Computed values

Crystal	Space group	Case	Functional	Remark	Result	observed
tetragonal Zn3P2	-	vanadium-for-Zn substitution (site 3 of 3), 1 out of 24	HSE06	-	calculated largest energy gap near the Fermi level 0.827 eV; calculated energy gap between occupied and unoccupied states 0.827 eV; total magnetic moment per cell 3 μB; largest local magnetic moment (spin contribution) 2.356 μB	undoped Zn3P2 (P42/nmc): band gap = 1.51 eV (300 K)
HgIn4P4S	R3m, #160	-	MVS	-	calculated largest energy gap near the Fermi level 1.517 eV; calculated energy gap between occupied and unoccupied states 1.517 eV	-
Cd3S2Te	Fdd2	I substituting for S (site 3 of 3), 1 in 8	HSE06	-	calculated largest energy gap near the Fermi level 1.394 eV; calculated energy gap between occupied and unoccupied states 0.000 eV	-
ZnGeO3	Pnma, #62	Bi-for-Ge substitution (Bi_Ge), 1 out of 8	HSE06	doubtful	calculated largest energy gap near the Fermi level 1.380 eV	-
WMoS2Se2	-	N-for-S substitution (N_S) (next to 2 Mo and 1 W) in a sheet, 1 out of 12	HSE12s	-	calculated largest energy gap near the Fermi level 1.087 eV; total magnetic moment per cell 1 μB; largest local magnetic moment (spin contribution) 0.278 μB	-
ScAl3N4	Amm2	As substituting for N (next to 4 Al), 1 in 32	DD-RSH-CAM	-	calculated largest energy gap near the Fermi level 3.743 eV; calculated energy gap between occupied and unoccupied states 3.743 eV	-
K2PbHgCl6	R3	-	DD-RSH-CAM	-	calculated largest energy gap near the Fermi level 4.093 eV; calculated energy gap between occupied and unoccupied states 4.093 eV	-
NaPdPS4	Fmmm, #69	neutral S vacancy defect (Vac_S), 28 atoms/cell	MS2	-	calculated largest energy gap near the Fermi level 1.547 eV; calculated energy gap between occupied and unoccupied states 1.547 eV	-